| compound | symmetry | experiment | theory | remark | result |
|---|---|---|---|---|---|
| CoTi2Se4 | No. 12 | - | r2SCAN meta-GGA | - | maximum local magnetic moment 1.84 μ_B; μ_0M_s 0.00 T; Fermi-level spin polarization magnitude 0.0 %; energy advantage of parallel spin alignment over the best alternative arrangement -8 meV per magnetic atom |
| rhombohedral Cr2S3 | - | ordered moment = 1.36 μB (β, for Cr, 4.2 K, Cr II site) | r2SCAN+rVV10 | the magnetic order is undecided | maximum local magnetic moment 2.63 μ_B; μ_0M_s 0.00 T; energy advantage of parallel spin alignment over the best alternative arrangement -29 meV per magnetic atom |
| Mn3Rh | No. 63 | Mn3Rh (Pm-3m): ordered moment = 3.5 μB (for Mn, triangular structure, neutron diffraction) | r2SCAN meta-GGA | - | maximum local magnetic moment 3.78 μ_B; μ_0M_s 0.88 T; Fermi-level spin polarization magnitude 7 %; energy advantage of parallel spin alignment over the best alternative arrangement -242 meV per magnetic atom |
| FeReF7 | Cm | - | r2SCAN+U | - | maximum local magnetic moment 3.81 μ_B; μ_0M_s 0.19 T; energy advantage of parallel spin alignment over the best alternative arrangement 39.9 meV per magnetic atom |
| Cs2FeF5 | No. 123 | - | r2SCAN+U | - | maximum local magnetic moment 4.05 μ_B; μ_0M_s 0.00 T; energy advantage of parallel spin alignment over the best alternative arrangement -46 meV per magnetic atom |
| CuCoF6 | No. 163 | - | r2SCAN+U | - | maximum local magnetic moment 3.07 μ_B; μ_0M_s 0.26 T |
| Cu2SiO4 | I41/amd | - | r2SCAN meta-GGA | - | maximum local magnetic moment 0.68 μ_B; μ_0M_s 0.00 T; energy advantage of parallel spin alignment over the best alternative arrangement -11 meV per magnetic atom |
| Cs2AgMnTe4 | No. 119 | - | r2SCAN+rVV10 | - | maximum local magnetic moment 4.35 μ_B; μ_0M_s 0.00 T; Fermi-level spin polarization magnitude 0.0 %; energy advantage of parallel spin alignment over the best alternative arrangement -96 meV per magnetic atom |
| Sr2CrO3Br | No. 129 | - | r2SCAN+U+rVV10 | - | maximum local magnetic moment 2.27 μ_B; μ_0M_s 0.00 T; energy advantage of parallel spin alignment over the best alternative arrangement -10 meV per magnetic atom |
| hexagonal Cs2AgCrCl6 | - | - | DFT (PBE) | - | maximum local magnetic moment 2.73 μ_B; μ_0M_s 0.12 T; energy advantage of parallel spin alignment over the best alternative arrangement 0.0 meV per magnetic atom |
| Na2CoTiO4 | No. 7 | - | r2SCAN meta-GGA | - | maximum local magnetic moment 2.40 μ_B; μ_0M_s 0.00 T; energy advantage of parallel spin alignment over the best alternative arrangement -7.1 meV per magnetic atom |
| EuRe2Al4 | I4/mmm | - | r2SCAN meta-GGA | - | maximum local magnetic moment 6.69 μ_B; μ_0M_s 0.69 T; Fermi-level spin polarization magnitude 29 %; energy advantage of parallel spin alignment over the best alternative arrangement 36 meV per magnetic atom |
| NaCrF3 | No. 62 | - | r2SCAN+U | - | maximum local magnetic moment 3.09 μ_B; μ_0M_s 0.00 T; energy advantage of parallel spin alignment over the best alternative arrangement -2 meV per magnetic atom |
| K2RhO2 | No. 71 | - | r2SCAN+rVV10 | the magnetic order is undecided | maximum local magnetic moment 0.55 μ_B; μ_0M_s 0.15 T; Fermi-level spin polarization magnitude 100 %; energy advantage of parallel spin alignment over the best alternative arrangement 1 meV per magnetic atom |
| Sc7Cl10 | No. 12 | - | r2SCAN meta-GGA | - | maximum local magnetic moment 0.25 μ_B; μ_0M_s 0.00 T; Fermi-level spin polarization magnitude 0.0 %; energy advantage of parallel spin alignment over the best alternative arrangement -20 meV per magnetic atom |
| Gd8O5N4H2 | R-3m | - | r2SCAN meta-GGA | - | maximum local magnetic moment 6.88 μ_B; μ_0M_s 0.00 T; energy advantage of parallel spin alignment over the best alternative arrangement -1 meV per magnetic atom |
| tetragonal spinel Cu2GeO4 | - | ordered moment = 0.89 μB (for Cu, 2 K, neutron powder diffraction) | r2SCAN meta-GGA | - | maximum local magnetic moment 0.67 μ_B; μ_0M_s 0.00 T |
| LuFe2B2 | I4/mmm | - | r2SCAN meta-GGA | - | maximum local magnetic moment 1.89 μ_B; μ_0M_s 0.71 T; Fermi-level spin polarization magnitude 28 %; energy advantage of parallel spin alignment over the best alternative arrangement 6 meV per magnetic atom |
| MgCrMoO4 | No. 74 | - | r2SCAN+U | - | maximum local magnetic moment 2.46 μ_B; μ_0M_s 0.00 T; energy advantage of parallel spin alignment over the best alternative arrangement -126 meV per magnetic atom |
| GdBe2 | No. 227 | - | DFT (PBE) | - | maximum local magnetic moment 7.00 μ_B; μ_0M_s 0.00 T; Fermi-level spin polarization magnitude 0.0 %; energy advantage of parallel spin alignment over the best alternative arrangement -56 meV per magnetic atom |
| Fe2As | Amm2 | Fe2As (P4/nmm): ordered moment = 1.28 μB (for Fe, 290 K, Fe I site) | r2SCAN meta-GGA | - | maximum local magnetic moment 2.92 μ_B; μ_0M_s 0.52 T; Fermi-level spin polarization magnitude 49 %; energy advantage of parallel spin alignment over the best alternative arrangement -21 meV per magnetic atom |
| KCu2F7 | No. 71 | - | r2SCAN meta-GGA | - | maximum local magnetic moment 1.10 μ_B; μ_0M_s 0.00 T; energy advantage of parallel spin alignment over the best alternative arrangement -312 meV per magnetic atom |
| UHfTe3 | Cmcm | - | DFT (PBE) | - | maximum local magnetic moment 2.71 μ_B; μ_0M_s 0.26 T; Fermi-level spin polarization magnitude 68 %; energy advantage of parallel spin alignment over the best alternative arrangement 10 meV per magnetic atom |
| EuIrSb | I41md | - | r2SCAN meta-GGA | - | maximum local magnetic moment 6.77 μ_B; μ_0M_s 0.00 T; Fermi-level spin polarization magnitude 0.0 %; energy advantage of parallel spin alignment over the best alternative arrangement -2 meV per magnetic atom |